Simulation summary

crystal & space group & system & theory & remark & result & measured \\
\hline
NbReS4 & - & Ta substituting for Nb in a sheet, 25% Ta & SCAN & - & computed largest spacing between adjacent energy levels near the Fermi level 1.465 eV; computed energy separation between the highest filled and lowest empty states 1.465 eV & - \\
tetragonal ordered In$_{0.5}$Al$_{0.5}$P & P-4m2 & substitutional Si impurity at the Al site ($\mathrm{Si_{Al}}$), 1 in 8 & r2SCAN+D3(BJ) & - & computed largest spacing between adjacent energy levels near the Fermi level 1.369 eV; computed energy separation between the highest filled and lowest empty states 0.000 eV & In0.5Al0.5P (zincblende random alloy, F-43m): smallest direct gap 2.6 eV (film, low-temperature optical absorption) \\
monoclinic La1 Lu1 O8 Ta2 & C2 & substitutional Nb impurity at the Ta site ($\mathrm{Nb_{Ta}}$) (site 1 of 2), 1 in 4 & HSE06@PBE & - & computed largest spacing between adjacent energy levels near the Fermi level 5.691 eV; computed energy separation between the highest filled and lowest empty states 5.691 eV & - \\
triclinic Fe2 O14 P4 Sr1 & P-1 & substitutional Ge impurity at the Fe site ($\mathrm{Ge_{Fe}}$) (site 2 of 2), 1 in 4 & HSEsol & not the ground state & computed largest spacing between adjacent energy levels near the Fermi level 2.513 eV; computed energy separation between the highest filled and lowest empty states 0.124 eV; total spin moment per cell 14 μ_B; maximum atom-resolved spin moment 4.088 μ_B & - \\
manganite (HMnO$_{2}$) & - & substitutional Zn impurity at the Mn site ($\mathrm{Zn_{Mn}}$), 25% Zn & mBJ & not the ground state; doubtful & computed largest spacing between adjacent energy levels near the Fermi level 1.110 eV & - \\
trigonal Al1 B1 N1 P1 & P3m1 & neutral interstitial H ($\mathrm{H_{i}}$), 36-atom cell & HSE06 & doubtful & computed largest spacing between adjacent energy levels near the Fermi level 1.289 eV; total spin moment per cell 0.000 μ_B; maximum atom-resolved spin moment 0.000 μ_B & - \\
Bi1 Sb1 Se1 Te2 & - & substitutional Pb impurity at the Bi site ($\mathrm{Pb_{Bi}}$) in a sheet, 1 in 4 & PBE & doubtful: the moment doesn't fit the electron count, so bands are partly filled on this k-mesh & computed largest spacing between adjacent energy levels near the Fermi level 0.642 eV; computed energy separation between the highest filled and lowest empty states 0.000 eV & - \\
fluorite-type SrCl2 & Fm-3m & neutral H interstitial, 24-atom cell & HSE06 & - & computed largest spacing between adjacent energy levels near the Fermi level 5.025 eV; computed energy separation between the highest filled and lowest empty states 5.025 eV; total spin moment per cell 1 μ_B; maximum atom-resolved spin moment 0.845 μ_B & undoped SrCl2 (Fm-3m): band gap 7.5 eV \\
trigonal Pb3 S2 Se1 & P-3m1 & neutral missing S atom ($\mathrm{v_{S}}$) (site 2 of 2), 36-atom cell & HSE06 & - & computed largest spacing between adjacent energy levels near the Fermi level 0.479 eV; computed energy separation between the highest filled and lowest empty states 0.479 eV & - \\
rhombohedral Ag1 Cl1 & R-3m & substitutional S impurity at the Cl site ($\mathrm{S_{Cl}}$), under +2.4% of biaxial strain in the (111) plane, 1 in 16 & GFN1-xTB (tight binding) & - & computed largest spacing between adjacent energy levels near the Fermi level 1.402 eV; computed energy separation between the highest filled and lowest empty states 0.000 eV & undoped Ag1 Cl1 (Fm-3m): band gap 3.2 eV (298 K) \\
monoclinic Ge1 O6 Si2 & C2 & substitutional Ga impurity at the Ge site ($\mathrm{Ga_{Ge}}$), 1 in 4 & PBEsol & - & computed largest spacing between adjacent energy levels near the Fermi level 4.497 eV; computed energy separation between the highest filled and lowest empty states 0.000 eV & - \\
trigonal ordered Sn$_{0.2}$Si$_{0.8}$C & P3m1 & substitutional Ga impurity at the Si site ($\mathrm{Ga_{Si}}$) (site 3 of 4), 8.33% Ga & mBJ & - & computed largest spacing between adjacent energy levels near the Fermi level 2.195 eV; computed energy separation between the highest filled and lowest empty states 0.000 eV & - \\
monoclinic Au2 S3 Sn1 & Cc & neutral antisite S on the Au sublattice ($\mathrm{S_{Au}}$) (site 1 of 2), 36-atom cell & HSE06 & doubtful & computed largest spacing between adjacent energy levels near the Fermi level 0.946 eV & - \\
monoclinic ordered Sn$_{0.2}$Si$_{0.3}$Ge$_{0.5}$ & C2 & substitutional Al impurity at the Si site ($\mathrm{Al_{Si}}$) (site 1 of 2), 1 in 9 & PBEsol & - & computed largest spacing between adjacent energy levels near the Fermi level 0.400 eV; computed energy separation between the highest filled and lowest empty states 0.000 eV & - \\
trigonal Mg2 O4 Si1 & P-3m1 & - & PBEsol+D3(BJ) & - & computed largest spacing between adjacent energy levels near the Fermi level 4.719 eV; computed energy separation between the highest filled and lowest empty states 4.719 eV & Mg2 O4 Si1 (Pnma): optical gap 8.4 eV (optical absorption and reflectivity) \\
alpha-quartz SiO$_{2}$ & P3$_{2}$21 & substitutional N impurity at the O site ($\mathrm{N_{O}}$), 16.7% N & LDA & - & computed largest spacing between adjacent energy levels near the Fermi level 4.221 eV; computed energy separation between the highest filled and lowest empty states 0.202 eV & undoped SiO2 (quartz, P3121): band gap 9.0 eV (approximate) \\
trigonal F6 K2 Pt1 & P-3m1 & substitutional O impurity at the F site ($\mathrm{O_{F}}$), 16.7% O & r²SCAN & doubtful & computed largest spacing between adjacent energy levels near the Fermi level 1.044 eV & - \\
BaAlSiH & P3m1 & Ge substituting for Al, under +0.5% of biaxial strain in the (0001) plane (on the ordered crystal's own axes), 1 in 9 & PBE & - & computed largest spacing between adjacent energy levels near the Fermi level 0.534 eV; computed energy separation between the highest filled and lowest empty states 0.000 eV & - \\
orthorhombic ordered Si$_{0.5}$Ge$_{0.5}$ & Pmm2 & - & optB88-vdW & - & computed largest spacing between adjacent energy levels near the Fermi level 0.425 eV; computed energy separation between the highest filled and lowest empty states 0.425 eV & Si0.5Ge0.5 (alloy, amorphous): optical gap 1.45 eV (film, hydrogenated a-Si,Ge:H, about 50 at.% Ge, glow discharge, Tauc plot) \\
monoclinic Lu1 O8 Ta2 Y1 & P2 & neutral interstitial Li ($\mathrm{Li_{i}}$), 24-atom cell & PBEsol & - & computed largest spacing between adjacent energy levels near the Fermi level 4.120 eV; computed energy separation between the highest filled and lowest empty states 0.000 eV & - \\
tetragonal ordered Mg$_{0.5}$Zn$_{0.5}$Al$_{2}$O$_{4}$ & I-4m2 & - & PBEsol & - & computed largest spacing between adjacent energy levels near the Fermi level 4.418 eV; computed energy separation between the highest filled and lowest empty states 4.418 eV & - \\
trigonal ordered Zr$_{0.5}$Ti$_{0.5}$S$_{2}$ & P-3m1 & substitutional Nb impurity at the Zr site ($\mathrm{Nb_{Zr}}$), 1 in 4 & HSE06 & - & computed largest spacing between adjacent energy levels near the Fermi level 0.468 eV; computed energy separation between the highest filled and lowest empty states 0.000 eV & - \\
MnZnAl4Te8 & P1 & neutral Li interstitial, 28-atom cell & HSE06 & - & computed largest spacing between adjacent energy levels near the Fermi level 1.430 eV; computed energy separation between the highest filled and lowest empty states 0.104 eV; total spin moment per cell 9 μ_B; maximum atom-resolved spin moment 4.330 μ_B & - \\
rhombohedral Mo1 S1 Te1 & R3m & - & r2SCAN+rVV10 & - & computed largest spacing between adjacent energy levels near the Fermi level 0.598 eV; computed energy separation between the highest filled and lowest empty states 0.598 eV & - \\
orthorhombic ordered In$_{0.5}$Al$_{0.5}$As$_{0.25}$Sb$_{0.75}$ & Pmm2 & substitutional Ti impurity at the In site ($\mathrm{Ti_{In}}$) (next to 2 As and 2 Sb), 1 in 8 & r²SCAN & doubtful & computed largest spacing between adjacent energy levels near the Fermi level 0.442 eV & - \\
orthorhombic ordered W$_{0.75}$Mo$_{0.25}$Se$_{2}$ & Pmm2 & - & PBE0@PBE & - & computed largest spacing between adjacent energy levels near the Fermi level 2.057 eV; computed energy separation between the highest filled and lowest empty states 2.057 eV & - \\
rhombohedral ordered PbTe$_{0.5}$S$_{0.5}$ & R-3m & - & LDA & - & computed largest spacing between adjacent energy levels near the Fermi level 0.387 eV; computed energy separation between the highest filled and lowest empty states 0.387 eV & - \\
orthorhombic Al2 N6 Sc3 Y1 & Pmm2 & substitutional O impurity at the N site ($\mathrm{O_{N}}$) (site 3 of 6), 8.33% O & PBEsol & - & computed largest spacing between adjacent energy levels near the Fermi level 0.535 eV; computed energy separation between the highest filled and lowest empty states 0.000 eV & - \\
B1 P1 & - & neutral missing P atom ($\mathrm{v_{P}}$) in a sheet, 32-atom cell & PBE & - & computed largest spacing between adjacent energy levels near the Fermi level 0.767 eV; computed energy separation between the highest filled and lowest empty states 0.000 eV & - \\
orthorhombic ordered SnS$_{0.5}$Se$_{0.5}$ & Pmn2$_{1}$ & - & r2SCAN+rVV10 & - & computed largest spacing between adjacent energy levels near the Fermi level 0.860 eV; computed energy separation between the highest filled and lowest empty states 0.860 eV & - \\
RbKAs2F12 & P-1 & Si substituting for As, 1 in 4 & PBEsol & - & computed largest spacing between adjacent energy levels near the Fermi level 5.194 eV; computed energy separation between the highest filled and lowest empty states 0.101 eV & - \\
tetragonal Ge1 N4 Si2 & I-42d & - & HSE06@PBE & - & computed largest spacing between adjacent energy levels near the Fermi level 4.610 eV; computed energy separation between the highest filled and lowest empty states 4.610 eV & - \\